crystal & space group & case & functional & calculated E$_g$ (direct) [eV] & measured \\
\hline
Be$_3$ZnO$_3$Se & Pm, no. 6 & -0.75% uniaxial strain along [100] & HSE06@PBE & 1.353 & - \\
NaMgAs & P4/nmm, no. 129 & +2.4% biaxial strain in the (001) plane, other dimensions held & DFT (LDA) & 0.656 & - \\
TiSi$_2$O$_6$ & C2, no. 5 & -0.5% biaxial strain in the (100) plane & DFT (PBEsol) & 4.324 & - \\
GaAlO$_3$ & R$\bar{3}$, no. 148 & - & HSE06@PBE & 5.561 & GaAlO3 (alloy, R-3c): band gap 6.45 eV (film, XPS energy-loss onset) \\
sulvanite-type copper niobium sulfide & - & +2% uniaxial strain along [001], other dimensions held & HSEsol & 3.127 & - \\
Mo$_4$SSe$_6$Te & Pm, no. 6 & +3% uniaxial strain along [010] & DFT (LDA) & 1.049 & - \\
orthorhombic lanthanum orthotantalate & - & +1.2% biaxial strain in the (001) plane & PBE+rVV10L & 3.401 & - \\
trigonal LN & - & -3% biaxial strain in the (0001) plane & DFT (LDA) & 3.507 & unstrained LiNbO3 (R3c): smallest direct gap 4.0 eV (single crystal, 298 K, direct transition) \\
beta-germanium monotelluride & - & - & DFT (LDA) & 0.176 & - \\
SnSc2Te4 & R-3m & - & r2SCAN+rVV10 & 0.829 & - \\
ordered Ga$_{0.5}$Al$_{0.5}$As & P3m1, no. 156 & -2% biaxial strain in the (0001) plane & AM05 & 0.910 & - \\
Li$_4$GeS$_3$O & Cmc2$_1$, no. 36 & - & HSE06@PBE & 3.190 & - \\
ZrS$_2$ (zirconium(IV) sulfide) & P2$_1$/c, no. 14 & -0.75% uniaxial strain along [001] & GFN1-xTB (tight binding) & 0.768 & - \\
LuScAl2O6 & R3 & - & hybrid DFT (HSE06) & 6.794 & - \\
δ-H$_4$NBr & - & - & GW (G0W0 from LDA) & 6.682 & - \\
GaAl$_5$Sb$_6$ & Pm, no. 6 & - & PBE+D3(BJ) & 0.890 & - \\
YSc$_2$In$_2$N$_5$ & Imm2, no. 44 & +0.5% uniaxial strain along [100] & DFT (PBE) & 1.014 & - \\
Hf3SiO8 & P2/m & at 12 GPa & DFT (PBE) & 3.190 & - \\
Na$_2$Bi$_2$O$_3$Se & Imm2, no. 44 & - & HSE06@PBE & 2.259 & - \\
ZrGeO4 & P-4m2 & - & HSE06@PBE & 2.390 & - \\
ordered PbS$_{0.75}$Se$_{0.25}$ & R$\bar{3}$m, no. 166 & -3% biaxial strain in the (0001) plane & optB88-vdW & 0.477 & - \\
3R-MoSSe & R3m & - & rVV10 & 1.480 & - \\
gamma-nitrate of potash & - & - & GW (G0W0 from LDA) & 7.166 & - \\
ordered Sc$_{0.5}$Al$_{0.5}$N & P4/mmm, no. 123 & +1.6% biaxial strain in the (110) plane, other dimensions held & DFT (LDA) & 0.533 & - \\
anatase (titania) & - & at 3 GPa & GW (G0W0 from PBE) & 3.982 & TiO2 (anatase, I41/amd) at ambient pressure: smallest direct gap 3.5 eV \\
ordered Ga$_{0.25}$Al$_{0.75}$N & P$\bar{4}$3m, no. 215 & +1% biaxial strain in the (001) plane & DFT (PBEsol) & 3.133 & Ga0.25Al0.75N (alloy, wurtzite, P63mc): band gap 5.25 eV (film, 300 K, deep-UV photoluminescence) \\
ScYAl$_2$O$_6$ & P$\bar{3}$m1, no. 164 & - & PBEsol0 & 6.446 & - \\
Cu2O & Pn-3m & +2.4% biaxial strain in the (110) plane, other dimensions held & DFT (PBE) & 0.346 & unstrained Cu2O (Pn-3m): band gap 2.17 eV \\
La$_2$GeSiO$_7$ & Cm, no. 8 & on the lattice of In2GeSiO7 & DFT (PBE) & 4.484 & - \\
MoSTe & P6$_3$mc, no. 186 & - & HSE06@PBE & 1.858 & - \\
In$_2$GaAs$_3$ & Imm2, no. 44 & on the lattice of In2GaP3 & revPBE & 0.346 & - \\
SiPBr & Ima2 & +1% uniaxial strain along [001] & HSE06@PBE & 1.931 & - \\